Calculated properties

## cubic MoRe (Pm-3m, no. 221)
PBE results
atomic volume: 15.4 Å^3/atom

## Au2PbP2 (Cmcm), +0.75% biaxial strain in the (001) plane
PBEsol results
atomic volume: 20.8 Å^3/atom
measured: unstrained Au2PbP2 (Cmcm): volume 20.64 Å³/atom (diffraction)

## δ′-Ti$_2$N
GFN1-xTB (tight binding) results
atomic volume: 12.2 Å^3/atom
measured: volume 12.58 Å³/atom (diffraction)

## hexagonal Na$_2$Se (P6$_3$/mmc, no. 194)
PBE results
atomic volume: 23.6 Å^3/atom
measured: Na2Se (Fm-3m): volume 26.31 Å³/atom (diffraction)

## orthorhombic NiAg$_2$ (Immm, no. 71)
PET-OMat-S (machine-learned potential) results
atomic volume: 15.3 Å^3/atom

## W2Ta (Fmmm)
PBEsol results
atomic volume: 16.2 Å^3/atom

## trigonal CuI (P3m1, no. 156)
GFN1-xTB (tight binding) results
remark: doubtful: it relaxed to a cell whose proportions differ from the given one's by over 8%
atomic volume: 29.5 Å^3/atom
measured: CuI (F-43m): volume 29.08 Å³/atom (diffraction)

## SnTe2 (Fd-3m)
SevenNet-l3i5 (machine-learned potential) results
atomic volume: 35.4 Å^3/atom